We ran PBEsol on TiTaCo$_{3}$Al$_{3}$ (Pmm2, No. 25) and found that its longest distance from Ta to its first shell of neighbours is 2.785 Å.
We ran PBE on NbMoN$_{2}$ (R-3m, No. 166) (remark: doubtful: it includes the strain energy of another functional's geometry) and found that its formation energy is -0.69 eV/atom.
We ran PET-MAD-S 1.6 (machine-learned potential) on AgCu$_{4}$As$_{3}$S$_{4}$ (Pm, No. 6) ((001) plane strained biaxially by -0.75%) and found that its energy relative to the unstrained cell is 0.637 meV/atom and its mean in-plane stress, positive in tension is -0.707 GPa.
When Mg$_{6}$VMn$_{6}$ (C222, No. 21) is calculated with PBE, the magnetic moment is 0.21 μB/atom.
We ran LDA on CoNiSnSi (P4mm, No. 99) (same cell size and shape as CoNiGeSi) and found that its mean Fermi velocity is 3.831 10⁵ m/s.
When zirconia (ZrO$_{2}$) (P4$_{2}$/nmc, No. 137) is calculated with MACE-MPA-0+D3(BJ) (machine-learned potential), the shear modulus (Hill average) is 52.20 GPa, the Young's modulus (Hill average) is 143.5 GPa, the elastic constant C11 is 328.4 GPa, the elastic constant C12 is 230.2 GPa, the elastic constant C13 is 78.29 GPa and the elastic constant C33 is 314.1 GPa. Measurements on ZrO2 (P42/nmc) find a Young's modulus of 200 GPa (tetragonal (Y-TZP), ceramic, yttria-stabilised). Measurements on ZrO2 (monoclinic, P21/c) find a shear modulus of 96.3 GPa (polycrystal, 298 K).
We ran PET-OMat-S (machine-learned potential) on ReO3-type tungsten trioxide ((001) plane strained biaxially by -1%) and found that its energy relative to the unstrained cell is 5.747 meV/atom and its mean in-plane stress, positive in tension is -6.575 GPa.
We ran LDA on hexagonal yttrium oxysulfide and found that its calculated band gap is 2.78 eV. Experiment gives it a band gap of 4.8 eV.